First-principles data

| Compound | Space group | Functional | Cell volume per atom [Å^3/atom] | lab value |
|---|---|---|---|---|
| NiAsS | P213 | r2SCAN | 15.4 | volume 15.28 Å³/atom (diffraction) |
| Zn2AsCl | I-42d | r2SCAN+rVV10 | 22.8 | - |